Within r²SCAN, rock-salt SSc(100) surface is found to have an E$_{vac}$ − E$_{F}$ of 2.7 eV.

Within r2SCAN+rVV10, calcium ferrite-type CaAl2O4 (Pnma) is found to have a density of 4.01 g/cc, an energy above the convex hull of competing phases of 21 meV/atom and a cohesive energy of 6.38 eV atom⁻¹. Measurements on CaAl2O4 (P21/c) find a density of 2.981 g/cm³ (298 K).

tetragonal strontium iridium boride SrIr$_{4}$B$_{4}$ (P4$_{2}$/n) was studied in r²SCAN, where its density equals 12.75 g/cc, its energy above the convex hull of competing phases equals -9 meV/atom, its cohesive energy equals 6.65 eV atom⁻¹ and its total density of states (TDOS) at E$_{F}$ equals 0.51 per eV per atom.

Within r²SCAN, RbK2Cu3As2 (R-3m) is found to have a magnetic moment of 0.0 μ_B/atom.

Within r2SCAN+rVV10, orthorhombic holmium aluminum selenide Ho$_{4}$AlSe$_{2}$(130) surface (Cmcm) is found to have an E$_{vac}$ − E$_{F}$ of 3.4 eV.

Within r²SCAN, rock-salt BaS (Fm-3m) is found to have an average volume per atom of 33 Å^3/atom. Experiment gives it a volume of 32.58 Å³/atom (diffraction).

Within derived from the RPA on the spins' coupling (on r2SCAN+U's orbitals), rhombohedral magnesium molybdenum fluoride MgMoF$_{6}$ (R-3) (remark: too small to rank the orders) is found to have a RPA stabilization energy of the lowest antiferro- or ferrimagnetic order over FM of 0.0 meV per magnetic atom.

Within r2SCAN+rVV10, SbI3Br2Cl6 (P-1) is found to have a shear modulus of elasticity of 6 GPa and an elastic modulus of 15 GPa.

cubic intermetallic RhCd$_{4}$ (Im-3m) was studied in r²SCAN, where its formation energy per atom equals -0.1 eV atom⁻¹.

tetragonal ordered Hf$_{0.75}$Zr$_{0.25}$O$_{2}$ (I-42m) was studied in r²SCAN, where its average volume per atom equals 11 Å^3/atom.

tetragonal intermetallic ScZr$_{9}$Al$_{2}$ (P4/mmm) was studied in r²SCAN, where its calculated band-gap energy equals 0.0 eV.

Within HSE06, monoclinic iridium antimonide IrSb$_{2}$ (P2$_{1}$/c) is found to have a calculated band-gap energy of 0.8 eV. When it is measured, the band gap is 0.98 eV (polycrystal, from high-temperature transport measurements).

Within r²SCAN, tetragonal titanium vanadium nitride TiV$_{2}$N (P4/nmm) is found to have a density of 5.79 g/cc, an energy above the convex hull of competing phases of 5 meV/atom, a cohesive energy of 5.71 eV atom⁻¹ and a total density of states (TDOS) at E$_{F}$ of 0.62 per eV per atom.

orthorhombic CsF$_{2}$O$_{2}$P (Pnma) was studied in HSE06, where its calculated smallest direct band-gap energy E$_{g}$,dir equals 7.28 eV.

trigonal sodium iron aluminum hydride NaFeAlH$_{6}$ (P312) was studied in HSE06, where its calculated band-gap energy equals 3.5 eV.

Within HSEsol, Cs3NaPb4 (Cmcm) is found to have a magnetic moment of 0.0 μ_B/atom.